optB86b-vdW predicts that 211 MAX phase V2AlC has an electronic density of states near the Fermi level (within about 0.4 eV) of 0.555 states/eV per atom. rVV10 gives ordered Zr0.25Ti0.75Te3 (Cm) an electronic density of states near the Fermi level (within about 0.4 eV) of 0.399 states/eV per atom and a ΔE_mix vs. P21/m ZrTe3 and P21/m TiTe3 of 5.674 meV per atom. DFT (PBEsol) gives Zr2Co (I4/mcm) an electronic density of states near the Fermi level (within about 0.4 eV) of 1.184 states/eV per atom. DFT (PBEsol) gives neutral V_Si (site 1 of 3) in Pt2Ni12Si7 (P-6) (periodic cell with 42 atoms) an electronic density of states near the Fermi level (within about 0.4 eV) of 0.548 states/eV per atom. HSE06 hybrid DFT predicts that Nb_Ru in Ru2B3 (P63/mmc) (site fraction 1/16) has an electronic density of states near the Fermi level (within about 0.4 eV) of 0.165 states/eV per atom. AM05 predicts that Hf3Pt2Ag3 (P-62m) has an electronic density of states near the Fermi level (within about 0.4 eV) of 0.542 states/eV per atom. DFT-LDA gives Fe6BSi2 (P31m) an electronic density of states near the Fermi level (within about 0.4 eV) of 0.827 states/eV per atom, a spin polarization around the Fermi energy of -39.40 % and a highest spin magnetic moment among all atomic sites of 2.023 Bohr magnetons. DFT (PBEsol) gives Zr_Mo in A15 Mo3Ge (Pm-3n) (site fraction 1/24) an electronic density of states near the Fermi level (within about 0.4 eV) of 0.491 states/eV per atom. TM predicts that ScPdSn (P-62m) has an electronic density of states near the Fermi level (within about 0.4 eV) of 0.416 states/eV per atom. HSE06 hybrid DFT predicts that neutral C_i in Zn3GeSb4 (I-42m) (periodic cell with 32 atoms) has an electronic density of states near the Fermi level (within about 0.4 eV) of 0.285 states/eV per atom. DFT-LDA predicts that ScAg2In4 (P4/mmm) has an electronic density of states near the Fermi level (within about 0.4 eV) of 0.378 states/eV per atom. HISS gives Ba2YFe3O8 (P4/mmm) (remark: not the ground state) an electronic density of states near the Fermi level (within about 0.4 eV) of 0.002 states/eV per atom and a highest spin magnetic moment among all atomic sites of 4.216 Bohr magnetons. As measured, it has an ordered moment of 3.49 μB (for Fe, 295 K, neutron powder diffraction). r2SCAN meta-GGA predicts that Ga_Zn in Au7Zn (Fm-3m) (site fraction 1/4) has an electronic density of states near the Fermi level (within about 0.4 eV) of 0.303 states/eV per atom. r2SCAN meta-GGA predicts that Au_Ag (site 2 of 2) in MgAg6Bi (P-6m2) (site fraction 1/18) has an electronic density of states near the Fermi level (within about 0.4 eV) of 0.321 states/eV per atom. r2SCAN meta-GGA predicts that Pt substituting for Pd (site 2 of 5) in ScNbPd14 (P4/mmm) (1 in 28) has an electronic density of states near the Fermi level (within about 0.4 eV) of 0.911 states/eV per atom. HSE12s predicts that WMo3C2 (P2) has an electronic density of states near the Fermi level (within about 0.4 eV) of 0.446 states/eV per atom. DFT (PBEsol) gives Y5Sc4In4 (P-1) an electronic density of states near the Fermi level (within about 0.4 eV) of 1.119 states/eV per atom. rMGGAC predicts that CrIr3 (Pm-3m) has an electronic density of states near the Fermi level (within about 0.4 eV) of 0.689 states/eV per atom, a spin polarization around the Fermi energy of 35.57 % and a highest spin magnetic moment among all atomic sites of 2.583 Bohr magnetons. DFT (PBEsol) gives Fe_Al in γ-TiAl (P4/mmm) (Fe doping level: 12.5%) an electronic density of states near the Fermi level (within about 0.4 eV) of 0.902 states/eV per atom, a spin polarization around the Fermi energy of -2.89 %, a net μ_spin per cell of 0.137 Bohr magnetons and a highest spin magnetic moment among all atomic sites of 0.438 Bohr magnetons. DFT (PBEsol) predicts that HfTiIrAl8 (I4/mmm) has an electronic density of states near the Fermi level (within about 0.4 eV) of 0.428 states/eV per atom and a ΔE_mix vs. P4/mmm Hf2IrAl8 and P4/mmm Ti2IrAl8 of 4.399 meV per atom. SCAN+rVV10 gives Ge_Ti in HfZrTi2N4 (P4/mmm) (site fraction 1/8) an electronic density of states near the Fermi level (within about 0.4 eV) of 0.391 states/eV per atom. rVV10 gives Nb substituting for Ta in ZrTaS2Te2 (P3m1) (1 in 4) an electronic density of states near the Fermi level (within about 0.4 eV) of 0.518 states/eV per atom. HSE06 hybrid DFT predicts that a neutral Y-on-Hf antisite in YHfSb (P4/nmm) (24-atom cell) has an electronic density of states near the Fermi level (within about 0.4 eV) of 0.599 states/eV per atom. OFR2 gives I substituting for Te in Ba2AuTe2F2 (P-4m2) (1 in 8) an electronic density of states near the Fermi level (within about 0.4 eV) of 0.387 states/eV per atom. rVV10 predicts that Li substituting for Ta in TaS2 (R-3m) (1 in 8) (remark: doubtful) has an electronic density of states near the Fermi level (within about 0.4 eV) of 0.355 states/eV per atom. HSE06 hybrid DFT gives Na substituting for In in φ-AgIn2 (I4/mcm) (1 in 16) an electronic density of states near the Fermi level (within about 0.4 eV) of 0.341 states/eV per atom. r2SCAN meta-GGA predicts that S substituting for N (site 1 of 5) in Ta3Nb4C2N5 (P3m1) (6.67% S) has an electronic density of states near the Fermi level (within about 0.4 eV) of 0.312 states/eV per atom. r2SCAN meta-GGA predicts that S_B in Zr2B (R-3m) (site fraction 1/8) has an electronic density of states near the Fermi level (within about 0.4 eV) of 0.673 states/eV per atom. MGGAC predicts that Cd_Zr in cubic ZrC (Cd doping level: 6.25%) has an electronic density of states near the Fermi level (within about 0.4 eV) of 0.217 states/eV per atom. HSE06 hybrid DFT gives Pb_Al (next to 6 Al, 4 Ni and 4 Ru) in RuRhNiAl3 (P4mm) (Pb doping level: 16.7%) an electronic density of states near the Fermi level (within about 0.4 eV) of 0.223 states/eV per atom. DFT (PBEsol) predicts that Mn_Co (next to 5 Co and 8 Fe) in Fe6Co4PdNi (P4mm) (Mn doping level: 12.5%) has an electronic density of states near the Fermi level (within about 0.4 eV) of 1.048 states/eV per atom, a spin polarization around the Fermi energy of -45.47 %, a net μ_spin per cell of 47.52 Bohr magnetons and a highest spin magnetic moment among all atomic sites of 2.859 Bohr magnetons. HSE12s+SOC gives Co_Cu (site 4 of 4) in Mo3Cu4Al4 (Cm) (site fraction 1/12) an electronic density of states near the Fermi level (within about 0.4 eV) of 0.348 states/eV per atom.